DFT results

TiAgZn6 [P4/mmm] by PET-MAD-S 1.6 (machine-learned potential) (remark: without LO-TO splitting) -> highest zone-center phonon 254 cm-1
WAs [Cmcm], (001) biaxial strain, ε = +3% by HSE06 hybrid DFT -> volume 16.0 Å³/atom
SnHgAg2Te4 [Amm2] by TASK -> computed band gap 0.00 eV
1T-PtSe2 [P-3m1], -0.5% uniaxial strain along [11-20] by DFT-LDA -> volume 19.7 Å³/atom [measured: unstrained PtSe2 (P-3m1): volume 20.18 Å³/atom (diffraction)]
TiNb3C2P2 [P3m1] by r2SCAN meta-GGA -> lattice constant a 3.276 Å, lattice constant c 11.51 Å, density 6.405 g/cm³, mean distance to the nearest neighbour 2.294 Å
MoInO4 [Cmmm] by r2SCAN meta-GGA -> bulk modulus 207 GPa
Zn5CdHgO7 [R3m] by MACE-MPA-0 (machine-learned potential) (remark: without LO-TO splitting) -> highest zone-center phonon 552 cm-1
CsKNaSb [P-3m1] by DFT-LDA -> hole mass (harmonic mean over directions) 0.782 m_e
C6H3I2NSe3 [P-1], +3% uniaxial strain along [010], other dimensions held by rVV10 -> computed smallest direct gap 0.333 eV
AlLiO2 [I-42d], ordered variant in I-4 by rigid-ion Morse (force field) -> energy relative to the I-42d order 0.000 meV/atom
Sn6CoLa [P4/mmm] by optB86b-vdW -> computed band gap 0.00 eV
W2Mo [Cmcm] by EAM (force field) -> volume 15.9 Å³/atom
MoMn2N [R3m] by PET-OMat-S (machine-learned potential) -> shear modulus (Hill average) 87.44 GPa, Young's modulus (Hill average) 231.3 GPa, energy relative to the P-6m2 structure 32.25 meV/atom, Poisson's ratio (Hill average) 0.323, longitudinal speed of sound in a polycrystal 6.257 km/s, transverse speed of sound in a polycrystal 3.203 km/s
In2NaBr3 [C2/m], ordering with C2 symmetry, 50% of pairs unlike by SevenNet-l3i5 (machine-learned potential) -> transverse speed of sound in a polycrystal 1.183 km/s, elastic Debye temperature 120.6 K
InCs2H5 [P4/mmm] by DFT-LDA -> elastic constant C13 13.29 GPa, elastic constant C33 57.92 GPa, elastic constant C44 20.27 GPa, Poisson's ratio (Hill average) 0.211, longitudinal speed of sound in a polycrystal 3.132 km/s, transverse speed of sound in a polycrystal 1.897 km/s
La5BaS8 [I-4] by r2SCAN+SOC -> formation energy -2.50 eV/atom